{"formula": "antiperovskite Sc3InN", "sg": "Pm-3m", "xc": "r2SCAN", "ΔE_f [eV per atom]": -1.27}
{"formula": "triclinic La2Tm3Ru2", "sg": "P-1", "xc": "r2SCAN", "ΔE_f [eV per atom]": -0.36}
{"formula": "AgCu2AsSe4", "sg": "I-42m", "xc": "r2SCAN+rVV10", "ΔE_f [eV per atom]": -0.15}
{"formula": "Ca9(O2)(OH)16", "sg": "C2/m", "xc": "r2SCAN", "ΔE_f [eV per atom]": -2.00}
{"formula": "hexagonal ScNbN2", "sg": "P63/mmc", "xc": "r2SCAN", "ΔE_f [eV per atom]": -1.88}
{"formula": "hexagonal Ag2HfSi3O9", "sg": "P63/m", "xc": "HSE06", "ΔE_f [eV per atom]": -2.48}
{"formula": "rhombohedral Sc2Zr10Ga4C7Br", "sg": "R-3m", "xc": "PBEsol", "ΔE_f [eV per atom]": -0.88}
{"formula": "rhombohedral SrLa12Sn2TcO24", "sg": "R-3", "xc": "r2SCAN", "ΔE_f [eV per atom]": -3.20}
{"formula": "Hf2WC3", "sg": "C2/m", "xc": "r2SCAN", "ΔE_f [eV per atom]": -0.70}
{"formula": "monoclinic Tl2Ag7Zn16Al7Te32", "sg": "Cm", "xc": "r2SCAN", "ΔE_f [eV per atom]": -0.46}
{"formula": "orthorhombic BaPuO3", "xc": "r2SCAN+rVV10", "ΔE_f [eV per atom]": -3.39, "observed": "formation enthalpy -1661 kJ/mol (a second-law value, by Knudsen-cell mass spectrometry)"}
{"formula": "InAlAs2", "sg": "R3m", "xc": "r2SCAN+rVV10", "ΔE_f [eV per atom]": -0.46}
{"formula": "tetragonal CsTa4Ni20Cu4Te4", "sg": "P4/mmm", "xc": "r2SCAN+rVV10", "ΔE_f [eV per atom]": -0.27}
{"formula": "rhombohedral Ba4Al6O13", "sg": "R32", "xc": "r2SCAN", "ΔE_f [eV per atom]": -3.27}
{"formula": "cubic Th3Pd3Sb4", "sg": "I-43d", "xc": "r2SCAN", "ΔE_f [eV per atom]": -1.15}
{"formula": "rhombohedral NaCa3CoO6", "sg": "R-3c", "xc": "r2SCAN", "ΔE_f [eV per atom]": -2.33}
{"formula": "hexagonal La2OSeF2", "sg": "P63/m", "xc": "r2SCAN", "ΔE_f [eV per atom]": -3.78}
{"formula": "hexagonal Rb4Y3BiO8", "sg": "P63/mmc", "xc": "r2SCAN+rVV10", "ΔE_f [eV per atom]": -2.62}
{"formula": "Sb2Se3", "sg": "P21/c", "xc": "r2SCAN+rVV10", "ΔE_f [eV per atom]": -0.26, "observed": "Sb2Se3 (orthorhombic, Pnma): formation enthalpy -127 kJ/mol"}
{"formula": "Ga2ZrO5", "sg": "Cmcm", "xc": "r2SCAN", "ΔE_f [eV per atom]": -2.61}
{"formula": "Hf7Rh2B10", "sg": "Cmmm", "xc": "r2SCAN", "ΔE_f [eV per atom]": -1.02}
{"formula": "V2MoO7", "sg": "P213", "xc": "r2SCAN+U", "ΔE_f [eV per atom]": -2.22}
{"formula": "TlMgB5O10", "sg": "P21/c", "xc": "r2SCAN", "ΔE_f [eV per atom]": -2.38}
{"formula": "tetragonal Mo5SiAs2", "sg": "I4/mcm", "xc": "r2SCAN", "ΔE_f [eV per atom]": -0.16}
{"formula": "Hf2GeSb", "sg": "P63/mmc", "xc": "r2SCAN", "ΔE_f [eV per atom]": -0.70}
{"formula": "Cs2NaLaI6", "sg": "Fm-3m", "xc": "HSE06", "ΔE_f [eV per atom]": -1.67}
{"formula": "monoclinic Ba4Sb2Te", "sg": "Cc", "xc": "r2SCAN+rVV10", "ΔE_f [eV per atom]": -1.58}
{"formula": "tetragonal CaLaAlGeN4", "sg": "I-4", "xc": "HSE06", "ΔE_f [eV per atom]": -0.99}
{"formula": "tetragonal MnScN", "sg": "P4/mmm", "xc": "r2SCAN", "ΔE_f [eV per atom]": -1.41}
{"formula": "orthorhombic Mo13C10", "sg": "Imm2", "xc": "PBEsol", "ΔE_f [eV per atom]": -0.10}
{"formula": "zinc-blende GeC", "sg": "F-43m", "xc": "HSE06", "ΔE_f [eV per atom]": 0.39}
{"formula": "orthorhombic AgCdVO4", "sg": "Pnma", "xc": "r2SCAN", "ΔE_f [eV per atom]": -1.76}